Computed values

1. Ga4Te3S (P3m1, trigonal): PET-OMat-S+D3(BJ) (machine-learned potential) elastic constant C44 9.19 GPa
2. CuTe2Cl (P21/c, monoclinic), freestanding sheet, N = 2 layers: PBE+D3(BJ) mean electron effective mass 2.68 m_e
3. arsenic triselenide (C2/m, monoclinic): r²SCAN+D3(BJ) lattice constant a 13.62 Å, lattice constant b 3.730 Å, lattice constant c 9.472 Å; vs experimental value: a = 13.37, b = 3.73, c = 9.31 Å (powder, diffraction, on the paper's own axes)
4. TiTaRu4Al2 (R-3m, rhombohedral), (11-20) facet, 8.6 Å slab: r2SCAN (remark: doubtful: it includes the strain energy of another functional's geometry) surface energy 2.71 J/m2
5. InSe (Pnnm): PBEsol+D3(BJ) computed smallest direct gap 1.038 eV; vs experimental value: InSe (rhombohedral, R3m): smallest direct gap 1.35 eV
6. In3PAs2 (Imm2, orthorhombic), (010) facet, 12.8 Å slab: optB88-vdW computed smallest direct gap 0.664 eV; vs experimental value: bulk In3PAs2 (alloy, F-43m): band gap 0.7 eV (0 K, transmission edge and photoluminescence)
7. Zn2Cd2TeSe2S (P2, monoclinic): PBE+D3 (remark: doubtful: it includes the strain energy of another functional's geometry) formation energy -0.60 eV/atom
8. TaW3CN3 (P4mm, tetragonal): LDA volume 10.2 Å³/atom
9. In2AsP (P-4m2, tetragonal): PBE bulk modulus 54 GPa
10. magnesium metagermanate ilmenite: HSE06@PBE computed band gap 6.07 eV; vs experimental value: MgGeO3 (Pbca): optical gap 5.68 eV (polycrystal, 295 K, diffuse reflectance)
11. hexagonal nickel selenide (P63/mmc, hexagonal), Al at the Ni position (Al_Ni), sublattice concentration 1/16: PBEsol substitution energy -0.46 eV
12. ScCoSi (Pnma), (010) surface, 8.0 Å film: PBE mean distance to the nearest neighbour 2.374 Å, distance between the film's outermost nuclei 6.138 Å, shortest distance between two atoms 2.234 Å
13. In3Al3P4As2 (Cm, monoclinic), neutral Al on the In site (Al_In) (next to 4 P), 36-atom supercell, referenced to the pure elements: WC (remark: doubtful: it includes the strain energy of another functional's geometry) formation energy -0.86 eV
14. InAlN2 (Pmn21, orthorhombic), (010) facet, 11.8 Å slab: PBE surface energy 3.14 J/m2
15. ScAlN2 (R-3m), (11-20) surface, 6.1 Å film: BLYP ionization energy 3.42 eV
16. HfSn3O8 (Cmmm): HSE06@PBE computed band gap 3.32 eV